PET-OMat-S (machine-learned potential) run on tetragonal HfGeO4 (space group I4_1/amd) finished: V/N = 11.8 Å³/atom; vs experiment: HfGeO4 (I41/a): volume 10.34 Å³/atom (diffraction)
HSE06 run on tetragonal Fe2NiZnC (space group P4/mmm) (remark: doubtful) finished: V/N = 11.4 Å³/atom
rigid-ion Morse (force field) run on LiNbO3-type ZnTiO3 finished: V/N = 10.1 Å³/atom
PET-MAD-S 1.6 (machine-learned potential) run on Pd3PtPb4 (space group Pm) finished: V/N = 21.3 Å³/atom
PET-OMat-S (machine-learned potential) run on hexagonal LaIrZn (space group P-6m2) finished: V/N = 22.3 Å³/atom
GGA-PBEsol run on rhombohedral Sc2SbTe (space group R3m) finished: V/N = 24.7 Å³/atom
LDA run on LiSr2NSe (space group P4/mmm) finished: V/N = 20.5 Å³/atom
PET-OMat-S (machine-learned potential) run on tetragonal Ag4CuAl5 (space group P4/mmm) finished: V/N = 16.2 Å³/atom
HSE12s run on monoclinic CoPt3 (space group C2/m) finished: V/N = 14.8 Å³/atom; vs experiment: CoPt3 (Pm-3m): volume 14.06 Å³/atom (diffraction)
r²SCAN run on tetragonal Ti4WC4 (space group I4/m) finished: V/N = 11.2 Å³/atom
GGA-PBEsol run on rhombohedral NaFeS3 (space group R-3) finished: V/N = 18.6 Å³/atom
r²SCAN run on orthorhombic Hf2TiN (space group Immm) finished: V/N = 16.2 Å³/atom
OFR2 run on rock-salt HfN (space group Fm-3m), -2.4% uniaxial strain along [111] finished: V/N = 11.3 Å³/atom; vs experiment: unstrained HfN (Fm-3m): volume 11.53 Å³/atom (diffraction)
LDA run on In3Ga2P4Sb (space group R3m) finished: V/N = 24.6 Å³/atom
SevenNet-l3i5 (machine-learned potential) run on MgZn4SSe4 (space group I-4m2), -2% uniaxial strain along [001] finished: V/N = 23.5 Å³/atom
PET-MAD-S 1.6 (machine-learned potential) run on tetragonal LaNi2As2 (space group I4/mmm), biaxially strained by -1.5% in the (001) plane finished: V/N = 17.2 Å³/atom